DFT results

| Crystal | Symmetry | measured | Functional | Formation energy [eV per atom] |
|---|---|---|---|---|
| Ag2Ca | P6/mmm, No. 191 | Ag2Ca (KHg2 type, Imma): formation enthalpy = -72.31 kJ/mol (solution calorimetry) | HSE06 | -0.23 |
| W5Ti4Hf | P4/mmm, No. 123 | - | HSE06 | 0.23 |